How well do first-principles methods describe K2Te (Fm-3m)?

Cohesive energy: calculated: r²SCAN+rVV10 2.65 eV/atom; AFQMC on cohesion (with the RPA's size correction) 2.55 eV/atom; PBE 2.42 eV/atom; diffusion Monte Carlo on cohesion (with LDA's fixed nodes) 2.66 eV/atom; r2SCAN 2.55 eV/atom | experiment: 2.52 eV per atom (heats of formation)
Density: calculated: PBE 2.45 g/cm³; r²SCAN+rVV10 2.55 g/cm³; r2SCAN 2.494 g/cm³; LDA 2.75 g/cm³; r²SCANh 2.5 g/cm³; HSE06 2.48 g/cm³; r²SCAN0 2.51 g/cm³; PBEsol 2.592 g/cm³ | experiment: 2.5 g/cm³; 2.51 g/cm³ (fluorite, X-ray); 2.52 g/cm³ (fluorite, pycnometric)
Melting point: calculated: r2SCAN 885.7 K; PBEsol 871.6 K | experiment: 1193 K (differential thermal analysis)
Lattice constant a: calculated: LDA 7.922 Å; vdW-DF3-opt2 8.095 Å; PBEsol 8.091 Å; HSE06 8.194 Å; r²SCAN+D3 8.109 Å; PBE 8.232 Å; rVV10 8.144 Å; r2SCAN 8.186 Å; PBE0 8.186 Å; B3LYP 8.282 Å; BLYP 8.356 Å; optB88-vdW 8.117 Å; r²SCAN-L 8.128 Å; RPBE 8.411 Å | experiment: 8.152 Å (antifluorite); 8.233 Å (diffraction); 8.168 Å (antifluorite)
Volume: calculated: PET-OMAD-S+D3(BJ) (machine-learned potential) 41.22 Å³/atom; optB86b-vdW 44.48 Å³/atom; PET-MAD-S 1.6+D3(BJ) (machine-learned potential) 43.93 Å³/atom; RPBE 49.59 Å³/atom; r²SCAN0 45.34 Å³/atom; r2SCAN 45.68 Å³/atom; rSCAN 45.25 Å³/atom; PBE0 45.71 Å³/atom; LDA 41.4 Å³/atom; r²SCAN+D3(BJ) 44.22 Å³/atom; PBE+D3 43.97 Å³/atom; PBE 46.48 Å³/atom; HSE06 45.84 Å³/atom; vdW-DF-cx 44.96 Å³/atom | experiment: 46.50 Å³/atom (diffraction); 45.15 Å³/atom (diffraction)